DFT results

compound  symmetry  system  measured  functional  result
(106)-oriented NiPd5 surface  P4/nmm, No. 129  -  -  r²SCAN  E_vac − E_F 5.09 eV
(8-3-52)-oriented Lu6MgPt7 surface  R-3, No. 148  -  -  r²SCAN  surface energy γ 1.36 J/m²
Mg2OTe  Pmmn, No. 59  -  -  r²SCAN  formation enthalpy -1.87 eV per atom
(011)-oriented La2Pt surface  Pnma, No. 62  -  -  r²SCAN  surface energy γ 0.87 J/m²
Ba3Sr4IClF12  P-6, No. 174  -  -  r²SCAN  crystal density 4.94 g cm⁻³; energy of cohesion 5.20 eV per atom
MgSnN2  R-3m, No. 166  -  -  r²SCAN+rVV10  formation enthalpy -0.52 eV per atom
Na2SnGeP2  Pmc21, No. 26  -  -  r²SCAN+rVV10  formation enthalpy -0.36 eV per atom
Zr36O37  Amm2, No. 38  -  -  r²SCAN  modulus of rigidity 127 GPa; E 317 GPa
Rh2ZnIn  Fm-3m  -  -  r²SCAN+rVV10  K_0 191 GPa
(112)-oriented ZrPtGe surface  Pnma, No. 62  -  -  r²SCAN  surface energy γ 1.75 J/m²
claudetite II (As2O3)  -  -  volume 16.56 Å³/atom (diffraction)  r²SCAN  atomic volume 16.3 Å^3/atom
V2W8Mo2O35  C2, No. 5  -  -  r²SCAN+rVV10  atomic volume 13.4 Å^3/atom
2H-WS2  P63/mmc  -  WS2 (P63/mmc): Young's modulus 302.4 GPa (monolayer)  r²SCAN+rVV10  modulus of rigidity 43 GPa; E 105 GPa
Nb15O37  C2/m, No. 12  -  -  r²SCAN  atomic volume 14.1 Å^3/atom
(010)-oriented TiPd5In4 surface  Cmmm, No. 65  -  -  r²SCAN  E_vac − E_F 4.52 eV
Hf5Si3N  P63/mcm  (10-10) surface  -  r²SCAN  E_vac − E_F 4.37 eV
Na3Sr2Ca2In3O10  C2/m  interstitial H  -  the study of a defect in HSE06 (with r²SCAN's lattice and size correction)  H⁺ interstitial formation energy at the valence band edge with respect to gas-phase H2 (HSE06 hybrid functional) -1.66 eV
TiCu4In5  Cmmm, No. 65  -  -  r²SCAN  crystal density 8.05 g cm⁻³; energy relative to the most stable decomposition products 149 meV per atom; energy of cohesion 3.20 eV per atom; total DOS at the Fermi energy 0.44 per eV per atom
Dy4InGa3O12  Ia-3, No. 206  -  -  r²SCAN  modulus of rigidity 71 GPa; E 185 GPa
Sr2LaTaO6  Pc, No. 7  -  -  r²SCAN  atomic volume 15.0 Å^3/atom
Ba3PbN  Pm-3m, No. 221  -  -  r²SCAN  crystal density 6.12 g cm⁻³; energy relative to the most stable decomposition products 65 meV per atom; energy of cohesion 3.41 eV per atom; total DOS at the Fermi energy 1.17 per eV per atom
Cu2Zn2Ge3I12  C2/m, No. 12  gallium on the germanium site  -  the study of a defect (r²SCAN+rVV10, against HSE06's band edges)  dopant E_form (mid-gap Fermi level) 0.69 eV
La2Pd3O9  I23, No. 197  -  -  r²SCAN  net spin moment 0.00 μB/atom
Bi13O20  P23, No. 195  -  -  HSE06  theoretical minimum direct energy gap 1.68 eV